Computed values

We ran MACE-MPA-0 (machine-learned potential) on NbNiAs in P-62m, No. 189 and found that its bulk modulus K is 205 GPa.

We ran PBEsol on MgScHf in P3m1 and found that its bulk modulus K is 63 GPa.

We ran HSE06 on CoPt3Si8 in Cmmm, No. 65 and found that its bulk modulus K is 178 GPa.

When PtTiGeSi in Pmn2_1, No. 31 is calculated with PBEsol, the bulk modulus K is 151 GPa.

When Ga2Al3N5 in R3m, No. 160 is calculated with PET-OMAD-S (machine-learned potential), the bulk modulus K is 189 GPa.

When Mn3Sn2Al in Cmmm, No. 65 is calculated with PBEsol (remark: not the ground state), the bulk modulus K is 107 GPa.

We ran PBEsol on Sc2InAlN4 in R-3m, No. 166 and found that its bulk modulus K is 213 GPa.

In experiments on BaTiO3 (rhombohedral perovskite, R3m), the bulk modulus is 124 GPa (175 K, high-pressure neutron powder diffraction). We ran PBEsol on rhombohedral BaTiO3 in R3m, No. 160 (8 GPa) and found that its bulk modulus K is 186 GPa.